Re$_2$S$_3$Te (space group P3m1, No. 156) by PBE+D3(BJ) → mean density of states in a window of roughly ±0.2 eV centred on E$_F$ 0.706 states/eV per atom, spin polarization P close to the Fermi level 18.87 %, largest on-site spin moment 0.405 μ_B
bismuth-IV (space group Cmce, No. 64) by PBEsol → volume 31 Å3/atom; vs observed: Bi (R-3m): volume = 35.39 Å³/atom (diffraction)